Crystal; Symmetry; System; Method; Remark; Result; observed
tetragonal ZrNb2Mn; P4/mmm, no. 123; under uniaxial strain of +3% in the [110] direction; revTPSS; -; "N(E) within ~0.2 eV of E_F 0.950 states/eV per atom; mean magnitude of the group velocity on the Fermi surface 3.581 10⁵ m/s"; -
InP; Pm-3m; -; SCAN; -; "N(E) within ~0.2 eV of E_F 0.551 states/eV per atom; mean magnitude of the group velocity on the Fermi surface 9.639 10⁵ m/s"; -
tetragonal SrAu4Bi4; I4/m, no. 87; -; DFT-HSE06; -; N(E) within ~0.2 eV of E_F 0.290 states/eV per atom; -
CsNaMgPb; Ama2; +1.5% uniaxial strain along [001], other dimensions held; DFT-HSE06; doubtful: the average over energy may be far from the value at the Fermi level itself, and can even change the other way; N(E) within ~0.2 eV of E_F 0.206 states/eV per atom; -
Sc2IrAgAl4; Amm2; -1% biaxial strain in the (010) plane; DFT (LDA); -; N(E) within ~0.2 eV of E_F 0.472 states/eV per atom; -
hexagonal MnCoGe; P63/mmc, no. 194; ε = -2.25% along [11-20], all other strain components zero; DFT-HSE06; -; "N(E) within ~0.2 eV of E_F 0.264 states/eV per atom; spin polarisation of the electronic states near the Fermi level -16.17 %; highest spin magnetic moment among all atomic sites 3.930 μ_B"; MnCoGe (hexagonal Ni2In-type, P63/mmc): ordered moment = 2.4 μB (for Mn, NMR)
trigonal NbSn2S6; P-31m, no. 162; -; DFT-r2SCAN; -; N(E) within ~0.2 eV of E_F 0.245 states/eV per atom; -
cubic Cu3BiS4; P-43m, no. 215; -; DFT-r2SCAN; -; N(E) within ~0.2 eV of E_F 0.580 states/eV per atom; -
rhombohedral Mg2In3; R-3m, no. 166; -1.5% equibiaxial strain in (11-20); DFT-r2SCAN; -; "N(E) within ~0.2 eV of E_F 0.330 states/eV per atom; average in-plane stress (σ_xx + σ_yy)/2 (tensile > 0) -1.164 GPa"; -
cubic ZrOsCoGa; F-43m, no. 216; -; DFT (LDA); -; "N(E) within ~0.2 eV of E_F 0.259 states/eV per atom; mean magnitude of the group velocity on the Fermi surface 2.612 10⁵ m/s"; -
trigonal Fe7Co2; P-3m1, no. 164; -; PBEsol+SOC; -; "N(E) within ~0.2 eV of E_F 0.670 states/eV per atom; highest spin magnetic moment among all atomic sites 2.538 μ_B; maximum on-site orbital magnetic moment (absolute value) 0.075 μ_B"; -
tetragonal ScTaAu8; P4/m, no. 83; -; DFT (LDA); -; N(E) within ~0.2 eV of E_F 0.337 states/eV per atom; -
Ag3Sn; P63/mmc; -; revTPSS; -; N(E) within ~0.2 eV of E_F 0.269 states/eV per atom; -
WNi3; P4/mmm; -; DFT-r2SCAN; -; "N(E) within ~0.2 eV of E_F 1.290 states/eV per atom; mean magnitude of the group velocity on the Fermi surface 2.569 10⁵ m/s"; -
trigonal Cu4In3Sn3; P3m1, no. 156; -; DFT-r2SCAN; -; N(E) within ~0.2 eV of E_F 0.282 states/eV per atom; -
trigonal La3BiSe2; P-3m1, no. 164; +0.5% equibiaxial strain in (0001); DFT-PBEsol; -; "N(E) within ~0.2 eV of E_F 0.488 states/eV per atom; strain energy per atom 0.367 meV atom⁻¹; average in-plane stress (σ_xx + σ_yy)/2 (tensile > 0) 0.417 GPa"; -
MnRh5Au2; I4/mmm; -; DFT-r2SCAN; not the ground state; "N(E) within ~0.2 eV of E_F 1.085 states/eV per atom; spin polarisation of the electronic states near the Fermi level 42.23 %; highest spin magnetic moment among all atomic sites 3.691 μ_B"; -
fcc Cu; -; under uniaxial strain of +3% in the [001] direction; DFT-HSE06; -; "N(E) within ~0.2 eV of E_F 0.219 states/eV per atom; mean magnitude of the group velocity on the Fermi surface 14.89 10⁵ m/s"; -
monoclinic Sc3CuPt; P2/m, no. 10; -; DFT-r2SCAN; -; N(E) within ~0.2 eV of E_F 0.776 states/eV per atom; -
orthorhombic Ti3Cr5; Cmmm, no. 65; -; DFT-PBEsol; -; N(E) within ~0.2 eV of E_F 1.538 states/eV per atom; -
tetragonal Ga8Pb; I4/mmm, no. 139; keeping the Al8Pb lattice; r2SCAN+SOC; -; N(E) within ~0.2 eV of E_F 0.364 states/eV per atom; -
orthorhombic Fe5Pt4Pd; Pmmm, no. 47; -; AM05; -; "N(E) within ~0.2 eV of E_F 0.655 states/eV per atom; spin polarisation of the electronic states near the Fermi level -41.08 %; highest spin magnetic moment among all atomic sites 2.872 μ_B"; -
orthorhombic PdNi2AgIn2; Cmmm, no. 65; -; MS0; -; N(E) within ~0.2 eV of E_F 0.586 states/eV per atom; -
hexagonal Sc6RuSe2; P-62m, no. 189; pressurized to 3 GPa; AM05; -; N(E) within ~0.2 eV of E_F 0.973 states/eV per atom; -
famatinite-type Cu3SbSe4; -; -; vdW-DF2; -; N(E) within ~0.2 eV of E_F 0.552 states/eV per atom; -
Hf2OF5; Immm; -; DFT-PBEsol; -; N(E) within ~0.2 eV of E_F 0.382 states/eV per atom; -
NbPt2; Fd-3m; on the lattice of NbNi2; WC; -; N(E) within ~0.2 eV of E_F 0.775 states/eV per atom; -
tetragonal Ca2Au5Al2; P4/mmm, no. 123; +1% equibiaxial strain in (100); DFT-HSE06; doubtful; N(E) within ~0.2 eV of E_F 0.272 states/eV per atom; -
tetragonal NbAl4; I4/m, no. 87; -; DFT-r2SCAN; -; N(E) within ~0.2 eV of E_F 0.496 states/eV per atom; -
monoclinic W3Ta2MoAl2; Pm, no. 6; -; optPBE-vdW; -; N(E) within ~0.2 eV of E_F 0.564 states/eV per atom; -
orthorhombic InCrFBrCl; Pmm2, no. 25; FM spin arrangement; DFT-r2SCAN; -; "N(E) within ~0.2 eV of E_F 0.166 states/eV per atom; spin polarisation of the electronic states near the Fermi level 100 %; highest spin magnetic moment among all atomic sites 3.777 μ_B"; -
tetragonal La2NiSnO6; P4/mmm, no. 123; pressurized to 6 GPa; DFT-PBEsol; -; "N(E) within ~0.2 eV of E_F 0.159 states/eV per atom; spin polarisation of the electronic states near the Fermi level 11.92 %; highest spin magnetic moment among all atomic sites 0.414 μ_B"; -